compound; space group; system; method; remark; calculated band gap [eV]; experimental value
(010)-oriented R-niobium(V) oxide surface; -; 3.8 Å thick film; hybrid DFT (HSE06); -; 4.28; bulk Nb2O5 (phase not stated): band gap = 3.4 eV (approximate)
AuLaAs; -; (11-20) thin film, ~9 Å thick, indexed on the ordered crystal's axes, outermost Au replaced by Ag; rMGGAC; -; 0.00; -
(110)-oriented AlOsMoLi surface; F-43m; 8.5 Å thick film; HSEsol; -; 0.00; -
(100)-oriented CuScY surface; P4/nmm; 11.1 Å thick film; DFT (r2SCAN); -; 0.00; -
In5Cl3I2; C2/m; (010) surface, 7.2 Å film; hybrid DFT (HSE06); doubtful: the cell's symmetry or starting geometry may have kept it from a lower structure; 1.93; -
(001)-oriented Al3Ag8 surface; C2/m; 10.1 Å thick film; hybrid DFT (HSE06); -; 0.00; -
CaCu2SiTe4; Fmm2; -; GAM; -; 1.13; -
CaAgGe2; P21/m; (010) surface, 6.4 Å film; hybrid DFT (HSE06); -; 0.00; -
Ir8V; -; (110) thin film, roughly 11 Å in thickness, a {100} face of the cubic parent, outermost iridium substituted with rhodium; DFT (r2SCAN); -; 0.00; -
(110)-oriented ZnRhRuV surface; F-43m; 6.3 Å thick film; HISS+SOC; -; 0.00; -
In3BiTe6; P2_1/m; nanosheet, layer count 2; r2SCAN+D3(BJ); -; 0.18; -
(110)-oriented Rh2CrTe4 surface; C2/m; 7.5 Å thick film; HISS; -; 0.00; -
ordered Hf0.8Zr0.2Se2; C2/m; nanosheet, layer count 2; DFT (r2SCAN); -; 0.82; -
LaYFe2CGe2; Cm; (010) surface, 8.0 Å film; HSEsol; -; 0.00; -
MgCN2; -; (11-20) film, about 8 Å thick, with Cd for the outermost Mg; hybrid DFT (HSE06); -; 3.69; -
(11-20)-oriented PdIr2Fe surface; R-3m; 8.1 Å thick film; vdW-DF; -; 0.00; -
(11-20)-oriented BiInAuNi3 surface; P3m1; 6.6 Å thick film; r2SCAN+rVV10; -; 0.00; -
Pd5Rh; P4/mmm; -; hybrid DFT (HSE06); -; 0.00; -
AlY2N3; C2/m; -; DFT (r2SCAN); -; 1.01; -
CoNiZnGe; F-43m; (110) surface, 6.0 Å film; HSE12s; -; 0.00; -
Pt4Rh3Cr2; C2/m; -; r2SCAN+rVV10; "not the ground state; doubtful"; 0.00; -
VTa2Si2; P4/mbm; -; WC; -; 0.00; -
CoS2Cl2; C2/m; (001) surface, 20.9 Å film; r2SCAN+rVV10; doubtful: a missing or small moment may come from starting with too little spin, or none; 0.00; -
B3PN2; Cmcm; -; GW (G₀W₀@HSE06); -; 1.99; -
(100)-oriented ordered In0.8Al0.2N surface; I-4m2; 5.1 Å thick film; HSE12; doubtful: the cells may differ in a second way, such as a distortion that only some of them made, so their differences needn't come from the stated change; 1.56; -
Na2HgSnSe4; I-42m; -; hybrid DFT (HSE06); -; 2.10; -
Ga2Ru4Sc3Hf3; I4/mmm; -; DFT (r2SCAN); -; 0.00; -
(10-10)-oriented WV2 surface; P-3m1; 3.7 Å thick film; hybrid DFT (HSE06); -; 0.00; -
Au4PdSc; -; (010) thin film, ~9 Å thick, indexed on the ordered crystal's axes, outermost Au replaced by Zn; hybrid DFT (HSE06); -; 0.00; -
Al2NiIr2Zr3Mg; Amm2; -; HISS; -; 0.00; -
ordered HfS0.5Se1.5; P2/m; nanosheet, 1-layer slab; rVV10; -; 0.67; bulk HfS0.5Se1.5 (alloy, P-3m1): band gap = 1.35 eV (300 K, optical absorption edge)
GaRuSr; P4/nmm; -; DFT (LDA); -; 0.00; -